1. SrPdGa (P-62m): MS0 V/N 22.1 Å³/atom
2. CrIr3 (Pm-3m), +0.75% shear strain between [110] and [001]: PBEsol+DMFT maximum long-time d-shell magnetic moment in the paramagnetic phase 0.969 Bohr magnetons, maximum equal-time d-shell moment 2.244 Bohr magnetons, ratio of the quasiparticle effective mass to the band mass 1.679
3. Cs3SO4H (P-43m), +1% uniaxial strain along [111]: PBEsol V/N 23.2 Å³/atom
4. ScHfAu4 (C2/m), +3% shear strain between [001] and [010]: r²SCAN average nearest-neighbor distance 2.852 Å, smallest first-neighbour distance of hafnium 2.846 Å, distance from Hf to its farthest first-shell neighbor 2.923 Å
5. CIN (R3m): MN15-L direction-averaged hole mass mh (harmonic mean) 1.975 m₀
6. Ba2SrNb3O9 (Cmmm): PBEsol calculated electronic band gap 0.00 eV
7. Zr2InN (P63/mmc), +1.6% biaxial strain in the (0001) plane: SevenNet-0 (machine-learned potential) strain energy 2.865 meV atom⁻¹, mean in-plane stress σ∥ (positive = tensile) 1.648 GPa
8. Ag2CdSiSSe3 (Cm): PBEsol polycrystalline transverse sound velocity 1.725 km/s, θD^el 200.7 K
9. C4O2Se4 (P21/c), at 6 GPa: r²SCAN+D3(BJ) V/N 15.0 Å³/atom
10. N-niobium pentoxide (C2/m), +2% biaxial strain in the (001) plane, other dimensions held: HSE06 average nearest-neighbor distance 1.858 Å, smallest first-neighbour distance of oxygen 1.740 Å
11. NiAg4Al5 (P3m1): r²SCAN ΔEf -0.09 eV atom⁻¹
12. Ba2SrAl2SnO9 (P-3m1), +0.75% biaxial strain in the (0001) plane: r²SCAN out-of-plane strain normal to (0001) -0.505 %
13. NbRhCo4 (F-43m), spins parallel: PBEsol V/N 11.9 Å³/atom
14. Mn2Ti3AlS8 (R-3m): LDA net spin moment 0.56 μB per atom
15. ZrTiTe6 (P-1): LDA density of states within about 0.4 eV of the Fermi energy 0.371 states/eV per atom
16. TaNbI6Br2 (C2), +1.5% uniaxial strain along [010]: r²SCAN+D3(BJ) strain energy 1.614 meV atom⁻¹, σ_uniaxial (tensile > 0) 0.977 GPa
17. NbAu4 (R-3m): r²SCAN a 2.915 Å, c 35.86 Å, density ρ 16.62 g/cm³, average nearest-neighbor distance 2.897 Å
18. Ta2MoS2Se4 (P3m1): r²SCAN+D3(BJ) V/N 21.3 Å³/atom
19. Ag2AlBSe4 (I-4): r²SCAN+D3(BJ) calculated electronic band gap 1.78 eV
20. CdMgZn3O5 (P1): HSE06 calculated lowest direct band-gap energy E_dir 2.436 eV
21. MgZrRhIn (F-43m): optB86b-vdW direction-averaged hole mass mh (harmonic mean) 0.777 m₀, Voigt–Reuss–Hill shear modulus 45.15 GPa, Hill Young's modulus EH 120.5 GPa, stiffness matrix element C11 145.7 GPa, stiffness matrix element C12 109.7 GPa
22. Mg2GdAg (I4/mmm): r²SCAN net spin moment 0.00 μB per atom
23. hexagonal perovskite barium nickelate, +2% biaxial strain in the (0001) plane: MACE-MPA-0 (machine-learned potential) V/N 14.1 Å³/atom; vs measured: unstrained BaNiO3 (P63/mmc): volume = 13.20 Å³/atom (diffraction)
24. CoWAs2 (P63/mmc): PET-OMat-S (machine-learned potential) (remark: without LO-TO splitting) maximum zone-center phonon frequency (no LO-TO splitting) 257 cm^-1
25. GaAl5P4As2 (Cm): rSCAN (remark: doubtful: it includes the strain energy of another functional's geometry) ΔEf -0.68 eV atom⁻¹
26. PbGe3Si14C2 (Pm): HSE12s calculated lowest direct band-gap energy E_dir 0.253 eV
27. HfZrSn2S8 (C2/m), +1.2% biaxial strain in the (001) plane: PBEsol V/N 23.4 Å³/atom
28. C8H6As2O2Te4 (P-1), at 1.5 GPa: BEEF-vdW (remark: doubtful: the cell isn't fully relaxed) density of states within about 0.4 eV of the Fermi energy 0.142 states/eV per atom
29. Mn2SnGe (I4mm): HSE06 density of states within about 0.2 eV of the Fermi energy 0.269 states/eV per atom, mean Fermi speed 2.540 10⁵ m/s
30. Sc3SnO2 (P63/mmc), on the lattice of Sc3SnN2: HSE06 density of states within about 0.4 eV of the Fermi energy 0.374 states/eV per atom
31. Pb2Ti4O9F2 (C2/m): r²SCAN electron effective mass m* 1.78 m₀
32. Ru3Ni2Cu (P4mm), -2.25% biaxial strain in the (001) plane: EV93 density of states within about 0.2 eV of the Fermi energy 1.242 states/eV per atom